First-principles data

B₆NP₄As (No. 156); LDA (remark: doubtful: it includes the strain energy of another functional's geometry); formation energy -0.3 eV per atom
Fe₂CoB₂ (No. 127); r2SCAN (remark: doubtful); formation energy -0.2 eV per atom
Na₂MoF₆ (No. 162); LDA (remark: doubtful: it includes the strain energy of another functional's geometry); formation energy -3.0 eV per atom
CsKCu2C4 (P4/mmm); PBEsol; median energy of the optical transitions 4.178 eV
MnFe₂CoNi (No. 42), +2% uniaxial strain along [010], other dimensions held; PBEsol; density of states within about 0.2 eV of the Fermi level 1.249 states/eV per atom; spin polarisation near the Fermi level -1.07 %; largest spin moment on one atom 2.331 μB; energy relative to the unstrained cell 4.680 meV/atom; uniaxial stress, positive in tension 6.679 GPa
wurtzite BP (P63mc); r2SCAN; volume 12 Å³ per atom; vs measured: BP (F-43m): volume = 11.77 Å³/atom (diffraction)
Na₄Al₄As₃P (No. 1); r2SCAN; hole mass (harmonic mean over directions) 0.630 m_e
Ba2Si3O8 (P21), +0.75% biaxial strain in the (001) plane; r2SCAN+D3(BJ)-ATM; calculated smallest direct gap 5.217 eV
SNF₃ (No. 62), at 2 GPa; r2SCAN+D3(BJ); electron effective mass 0.78 electron masses
rhombohedral BiFeO3 (R3c); HSE06; electron effective mass 2.06 electron masses
AlB2-type NbB2 (P6/mmm); r2SCAN; density of states within about 0.2 eV of the Fermi level 0.331 states/eV per atom; mean Fermi velocity 8.520 10⁵ m/s
Lu₂ScAlO₆ (No. 12), +3% uniaxial strain along [010]; r2SCAN; longest distance from Lu to its first shell of neighbours 2.271 Å; mean transverse strain -0.661 %
Ti3MoCN (Amm2); MACE-MPA-0 (machine-learned potential); lowest optical phonon at the zone centre (negative if imaginary) 87.74 cm⁻¹
Sb₄Te₃ (No. 166); rev-vdW-DF2; formation energy -0.1 eV per atom
Hg₃SeTe₂ (No. 5); LC-ωPBE; volume 30 Å³ per atom
HfZr₃Mo₂Si₄ (No. 38), +2% biaxial strain in the (001) plane; HSE12; volume 17 Å³ per atom
HgVS2 (Pmc21), spins alternating (100) planes; HISS; calculated band gap 0.0 eV
Zr₃Pd₂Si₃ (No. 63), on the lattice of Zr3Co2Si3; r2SCAN; mean distance to the nearest neighbour 2.469 Å; mean distance from the Pd site to its 4 nearest neighbours 2.393 Å
Ru2Ag2Co (R3m); MACE-MPA-0 (machine-learned potential); bulk modulus 151 GPa
CaAgTeCl (R-3m); PET-MAD-S 1.6+D3(BJ) (machine-learned potential); lowest optical phonon at the zone centre (negative if imaginary) 38.79 cm⁻¹
C12H14N4O6Zn (P-1), at 2 GPa; SG4; calculated smallest direct gap 2.310 eV
Li2MnCl4 (I-42m), +2.4% biaxial strain in the (001) plane, other dimensions held; HSE06; magnetic moment 0.7 μB per atom
Hf₆AlGa₂N₃ (No. 12); r2SCAN; calculated band gap 0.0 eV
CsOsBr₆ (No. 166), at 4 GPa; vdW-DF2; volume 33 Å³ per atom
Ba3Cr2O8 (R-3m), +2.25% biaxial strain in the (10-10) plane, other dimensions held; PBEsol; density of states within about 0.4 eV of the Fermi level 0.400 states/eV per atom; spin polarisation near the Fermi level 98.09 %; largest spin moment on one atom 0.703 μB; energy relative to the unstrained cell 8.569 meV/atom; mean in-plane stress, positive in tension 3.696 GPa
ZrV₂Te₄ (No. 8); LDA; magnetic moment 0.0 μB per atom
Rb₃OsS₄ (No. 139); LDA; calculated band gap 0.0 eV
Sc₂ZrTiCo₄ (No. 123); PBEsol; density of states within about 0.2 eV of the Fermi level 0.659 states/eV per atom; spin polarisation near the Fermi level 22.31 %; shear modulus (Hill average) 59.71 GPa; Young's modulus (Hill average) 157.0 GPa; elastic constant C11 212.0 GPa; elastic constant C12 100.2 GPa
DyNi₂Pb (No. 225); MACE-MPA-0 (machine-learned potential); bulk modulus 93 GPa
C₄H₆N₆O₃ (No. 15), at 1 GPa; DD-RSH-CAM; calculated smallest direct gap 5.335 eV
La₅As₄Bi (No. 139); PET-OMat-S (machine-learned potential); volume 31 Å³ per atom
KNaSrCaI₆ (No. 146); MACE-MPA-0 (machine-learned potential); bulk modulus 14 GPa